rigid-ion Morse (force field) gives cubic TiSrO3 (+1.5% [111] uniaxial strain) (remark: without LO-TO splitting) a highest optical phonon frequency at Γ of 694 cm-1. As measured, unstrained TiSrO3 (cubic perovskite, Pm-3m) has a highest zone-centre phonon of 546 cm⁻¹ (earlier experimental reports).

DFT (r2SCAN) predicts that a sheet of Pb2SSe (+1% uniaxial strain in its plane, at right angles to a shortest lattice vector) (remark: doubtful) has an electron affinity of 2.72 eV.